HSE06 predicts that Si-site Sn in monoclinic Cu2SiS3 (space group No. 9) (1 in 6) has a calculated widest band gap in the vicinity of the Fermi level of 1.813 eV and a calculated energy separation between the highest filled and lowest empty states of 1.813 eV. In the lab, undoped Cu2SiS3 (Cc) shows a band gap of 2.56 eV (powder).